Computed values

Within SCAN, MgAgGaTe₃ [Cm] is found to have a calculated smallest valence-to-conduction band gap at the same k-point of 0.434 eV.

Sn₂SiS₃Se₃ [P3m1] (with the lattice vectors of Sn₂GeS₃Se₃) was studied in HSE06+D3(BJ), where its calculated smallest valence-to-conduction band gap at the same k-point equals 1.798 eV.

BaZnTe₂O₇ [Ama2] (under biaxial strain of -1% in the (001) plane) was studied in r2SCAN+D3(BJ)+SOC, where its calculated smallest valence-to-conduction band gap at the same k-point equals 2.518 eV.

4H-silicon carbide (under biaxial strain of -2.4% in the (0001) plane) was studied in GFN1-xTB (tight binding), where its calculated smallest valence-to-conduction band gap at the same k-point equals 3.042 eV. Experimentally, unstrained SiC (cubic, F-43m) has a smallest direct gap of 6.0 eV (300 K).

trigonal cesium bismuth bromide (under biaxial strain of -3% in the (0001) plane) was studied in evGW0@r2SCAN, where its calculated smallest valence-to-conduction band gap at the same k-point equals 4.391 eV. Measurements on unstrained Cs3Bi2Br9 (P-3m1) find an optical gap of 2.84 eV (spectroscopic ellipsometry).

Within hybrid DFT (HSE06), CdZn₂STe₂ [I4̄m2] is found to have a calculated smallest valence-to-conduction band gap at the same k-point of 1.698 eV.

Within hybrid DFT (HSE06), Ga2PSb [Pmn21] is found to have a calculated smallest valence-to-conduction band gap at the same k-point of 0.599 eV.

Na₂ZnSiS₄ [I4̄] was studied in DFT (LDA), where its calculated smallest valence-to-conduction band gap at the same k-point equals 3.014 eV.

Within hybrid DFT (HSE06), Cs₃RbAu₂P₂ [Pm] (under biaxial strain of +3% in the (001) plane) is found to have a calculated smallest valence-to-conduction band gap at the same k-point of 1.463 eV.

Within DD-RSH-CAM, NaSnGaF6 [P312] is found to have a calculated smallest valence-to-conduction band gap at the same k-point of 7.503 eV.

Mg₂Cd₂BeSe₅ [Imm2] was studied in DFT (r2SCAN), where its calculated smallest valence-to-conduction band gap at the same k-point equals 2.024 eV.

Pb₃Zn₂Te₅ [I4̄m2] (with the lattice vectors of Hg₃Zn₂Te₅) was studied in PBE0 (remark: doubtful), where its calculated smallest valence-to-conduction band gap at the same k-point equals 1.020 eV.

H₃SBr [R3m] (under uniaxial strain of -3% in the [11̄00] direction) was studied in DD-r2SCANH, where its calculated smallest valence-to-conduction band gap at the same k-point equals 6.975 eV.

LiAlS₂O₈ [C2/m] was studied in r2SCANh, where its calculated smallest valence-to-conduction band gap at the same k-point equals 7.905 eV.

KB₃S₅ [P1] (under uniaxial strain of +2.4% in the [010] direction) was studied in hybrid DFT (HSE06), where its calculated smallest valence-to-conduction band gap at the same k-point equals 3.657 eV, its strain energy equals 4.709 meV/atom and its stress along the uniaxial loading direction (positive for tension) equals 2.936 GPa.

Within DD-PBE0, SnSiS₂Se₂ [C2] (with the lattice vectors of GeSiS₂Se₂) is found to have a calculated smallest valence-to-conduction band gap at the same k-point of 2.850 eV.